| crystal | symmetry | method | result | experimental value |
|---|---|---|---|---|
| Be3CoTi | P4/mmm | DFT (r2SCAN) | average volume per atom 10.1 Å3/atom | - |
| LuBa2O3F | P4/nmm | HSEsol | E_f -3.36 eV atom⁻¹ | - |
| AgRuF7 | Cm | DFT (r2SCAN) | average volume per atom 18.5 Å3/atom | AgRuF7 (P21/c): volume = 14.41 Å³/atom (diffraction) |
| Ni3Sb2S2 | I213 | DFT (r2SCAN) | volumetric mass density 6.69 g/cc; energy above the convex hull of competing phases 35 meV per atom; E_coh per atom 3.89 eV atom⁻¹; electronic density of states at the Fermi level N(EF) 0.27 per eV per atom | - |
| Be4MoNb | P63mc | DFT (r2SCAN) | volumetric mass density 5.67 g/cc; energy above the convex hull of competing phases -11 meV per atom; E_coh per atom 4.84 eV atom⁻¹; electronic density of states at the Fermi level N(EF) 0.31 per eV per atom | - |
| PdSrLiH3 | P63/mmc | DFT (r2SCAN) | total magnetic moment per atom 0.00 μB/atom | - |
| Hg3Hf2Mg | P4/mmm | DFT (r2SCAN) | E_f -0.12 eV atom⁻¹ | - |
| hexagonal La2O2S | - | DFT (r2SCAN) | total magnetic moment per atom 0.00 μB/atom | - |
| GdAl3 | P63/mmc | DFT (r2SCAN) | average volume per atom 19.9 Å3/atom | - |
| perovskite KNiF3 | Pm-3m | DFT (r2SCAN) | volumetric mass density 3.99 g/cc; energy above the convex hull of competing phases -24 meV per atom; E_coh per atom 4.27 eV atom⁻¹ | density = 3.986 g/cm³ (cubic perovskite, 298 K, X-ray density) |
| BeSiN2 | Cm | hybrid DFT (HSE06) | calculated smallest direct gap 5.59 eV | - |
| V2OF3 | Amm2 | r²SCAN+U | max. atomic moment 1.93 μ_B; saturation magnetisation μ_0M_s 0.83 T; energy by which FM order is favored over the best competing order 3.4 meV per magnetic atom | - |